DFT results

Within GGA-PBEsol, the point defect In(Y)[0] in AuCu3-type YIn3 (32-atom host supercell) (remark: doubtful) is found to have a density of states within about 0.4 eV of the Fermi level of 0.427 states/eV per atom.
Within PBE+D3(BJ), W3MoS8 (P-6m2) is found to have a calculated widest gap near the Fermi level of 0.834 eV and a calculated gap between filled and empty levels of 0.834 eV. Experiment gives Mo0.25W0.75S2 (alloy, P63/mmc) an optical gap of 1.9 eV (1 layer, reflectance contrast at room temperature).
A neutral As-on-In antisite in a sheet of LuInAsCl (36-atom cell, from the pure elements) was studied in GGA-PBE (remark: doubtful: it includes the strain energy of another functional's geometry), where its defect formation energy equals 1.41 eV.
Within rev-vdW-DF2, the (10-10) surface of SnGe (P-3m1) (3.7 Å film, hydrogen-capped) (remark: doubtful: it includes the strain energy of another functional's geometry) is found to have a surface energy relative to the bulk and H2 molecules of 0.406 J/m².
Within HSE06@PBE, Pb2SSe (110) (P4/mmm) (t_film = 12.2 Å) is found to have an electron affinity of 3.19 eV.
A (100)-oriented film of YScN2 (~8 Å thick ({110} of the parent cubic lattice)) was studied in GGA-PBE, where its electron affinity equals 2.77 eV.
A neutral Te vacancy (next to 3 Ge and 3 Sb) in GeBiSbTe4 (R3m) (28-atom cell, from the pure elements) was studied in rev-vdW-DF2, where its defect formation energy equals 2.06 eV.
Within HSE06@PBE, MgZnGe2O6 (R3) is found to have a calculated band gap of 4.53 eV.
Within GGA-PBEsol, the (110) surface of YPtZn (I4mm) (7.5 Å film) is found to have a mean distance to the nearest neighbour of 2.721 Å, a distance between the film's outermost nuclei of 5.254 Å and a shortest distance between two atoms of 2.565 Å.
Within rev-vdW-DF2, a sheet of CrOBr is found to have a largest spin moment on one atom of 2.869 μB.
Within GGA-PBE, TaWMo (010) (Fmm2) (t_film = 9.2 Å) is found to have a mean distance to the nearest neighbour of 2.733 Å, a distance between the film's outermost nuclei of 6.972 Å and a shortest distance between two atoms of 2.703 Å.
GaAl3SbAs3 (Amm2) was studied in GGA-PBEsol, where its longitudinal speed of sound in a polycrystal equals 5.149 km/s, its transverse speed of sound in a polycrystal equals 2.903 km/s and its elastic Debye temperature equals 331.4 K.
Within PET-OMAD-S+D3(BJ) (machine-learned potential), In2AlAs2Sb (Imm2) (remark: without LO-TO splitting) is found to have a top optical phonon of 337 cm-1.
Within optB88-vdW, a 2D slab of W2ReS6 (Cm) (1-layer-thick film) is found to have a cleavage energy of 0.52 J/m2.
Within PW91, the (111) surface of nickel disilicide (NiSi2) (Fm-3m) (t_film = 15.6 Å) is found to have a density of states within about 0.2 eV of the Fermi level of 0.323 states/eV per atom.
MnFeAlGaF10 (Cm) was studied in GGA-PBE, where its bulk modulus equals 91 GPa.
The (11-20) surface of sodium tantalate (NaTaO3) (R3c) (t_film = 5.5 Å) was studied in GGA-PBEsol, where its surface energy equals 0.95 J/m2.
The point defect Se(As) (site 1 of 4) in In2AsSb (P4mm) (on 1 of 8 sublattice sites) was studied in GGA-PBE, where its lattice constant a equals 5.853 Å, its lattice constant c equals 12.88 Å, its mean distance from the doped site to its nearest neighbour equals 2.423 Å and its change in volume per atom equals 1.821 %.
Within SevenNet-0 (machine-learned potential), a neutral O vacancy (next to 1 In, 1 Nb and 1 Sc) in ScInNb2O8 (P2) (24-atom cell, from the pure elements) is found to have a defect formation energy of 4.92 eV.
Within GGA-PBEsol, tantalum phosphide (TaP) (I41md) is found to have a lattice constant a of 3.311 Å, a lattice constant c of 11.29 Å, a density of 11.38 g/cm³, a mean distance to the nearest neighbour of 2.511 Å and a shortest distance between two atoms of 2.511 Å. Measurements on TaP (I41md) find a = 3.319, c = 11.341 Å (NbAs type) and a density of 10.9 g/cm³ (NbAs type).
Within DFT-LDA, cubic cadmium sulfide (110) (F-43m) (t_film = 4.2 Å) is found to have an electron affinity of 3.76 eV. When CdS (P63mc) is measured, the electron affinity is 4.5 eV.
Within GGA-PBE, the (11-20) surface of RbLaO2 (R-3m) (7.5 Å film) is found to have a calculated smallest direct gap of 2.063 eV.
Within GGA-PBEsol, Ta2W3Ge5Si5 (Cm) is found to have a lattice constant a of 8.098 Å, a lattice constant b of 4.644 Å and a lattice constant c of 12.26 Å.
Within GGA-PBE, CuCrF4 (100) (Cmmm) (t_film = 13.5 Å) (remark: doubtful) is found to have a net moment of 0.58 μB/atom.